Simulation summary

Crystal; Space group; Method; Remark; Result; experimental value
SrAg2Ge2; I4/mmm; r2SCAN; -; ρ(300 K) 13.2 μΩ·cm; -
tetragonal ordered Cd₀.₅Zn₀.₅S; P4̄m2; PBEsol; -; "(∂Eg/∂T)_V at T ≈ 300 K (fixed cell) -0.318 meV/K; clamped-ion dielectric permittivity within GGA-PBEsol 6.2; PBEsol static relative permittivity εr 9.8; average energy of the IR-active phonons calculated with PBEsol 37 meV"; -
tetragonal LaRu₂P₂; I4/mmm; r²SCAN, from the Fermi surface; -; average plasma frequency 4.37 eV; -
monoclinic NiP₂; -; PBEsol; -; ΔHf -0.43 eV per atom; formation enthalpy -129 kJ/mol (powder, thermochemical tables)
rhombohedral MnCl₃; R3; r²SCAN+rVV10; -; CBM effective mass 18.77 m0; -
SrCaPt2P2; P-3m1; r²SCAN+rVV10; -; net magnetic moment μ 0.00 μB per atom; -
orthorhombic Li₂HgOBr₂; Cmc2₁; r²SCAN+rVV10; -; ΔHf -1.34 eV per atom; -
CsNbMoO6; P41; r2SCAN; without LO-TO splitting; highest Γ-point phonon frequency 927 cm⁻¹; -
trigonal ordered GaSe₀.₇₅S₀.₂₅; P3m1; vdW-DF-cx; -; ΔHf -0.57 eV per atom; -
triclinic NaAu(IO₃)₄; P1; r2SCAN; -; ΔHf -0.43 eV per atom; -
cubic Cs₂RbYF₆; Fm3̄m; r2SCAN; -; "D_calc 4.09 g/cm3; decomposition energy ΔEd (compound minus competing phases) 11 meV/atom; cohesive energy 4.72 eV per atom"; -
Ba8SrTe3O18; P21/c; r2SCAN; -; computed band gap Eg 4.18 eV; -